ScTe (P-6m2) was studied in LAK, where its volume equals 26.4 Å³ per atom. In experiments on ScTe (P63/mmc), the volume is 24.71 Å³/atom (293 K, diffraction).
MgRh2In (Fm-3m) was studied in MACE-MPA-0 (machine-learned potential), where its volume equals 16.3 Å³ per atom.
Within SCAN, β-BaZrP2O8 is found to have a volume of 15.2 Å³ per atom.
PtRu (R-3m) was studied in r2SCAN, where its volume equals 14.4 Å³ per atom.
HfNbSn2S4Se4 (P-1) was studied in HSE06+D3(BJ), where its volume equals 22.5 Å³ per atom.
Within PBEsol, ordered Ga0.2Al0.8As (R3m) is found to have a volume of 22.8 Å³ per atom.
HfSnO4 (Cmmm) (ε_biax = -0.5% in the (001) plane) was studied in SevenNet-0 (machine-learned potential), where its volume equals 12.6 Å³ per atom.
PtAl4Ga (P4/mmm) was studied in r2SCAN, where its volume equals 17.6 Å³ per atom.
Within r2SCAN, ordered Mg0.6Zn0.4Se (R-3m) is found to have a volume of 19.8 Å³ per atom.
Within PET-OMat-S+D3(BJ) (machine-learned potential), Na2PtI6 (R-3) is found to have a volume of 33.4 Å³ per atom.
Within rVV10, In4Se3S (R3m) (at 1.5 GPa) is found to have a volume of 28.4 Å³ per atom.
Within PET-OMat-S (machine-learned potential), Cd3Zn3S2Se4 (P3m1) (+0.8% uniaxial strain along [1-100]) is found to have a volume of 25.6 Å³ per atom.
Within r2SCAN, MgLaGa2 (P4/mmm) is found to have a volume of 23.3 Å³ per atom.
Co2HfGa (P4/mmm) (ε_biax = -3% in the (001) plane) was studied in r2SCAN, where its volume equals 13.0 Å³ per atom.
Ba2TiSnO6 (Fm-3m) (external pressure of 6 GPa) was studied in r2SCAN, where its volume equals 13.0 Å³ per atom.
CuGePO (R3m) was studied in r2SCAN, where its volume equals 15.7 Å³ per atom.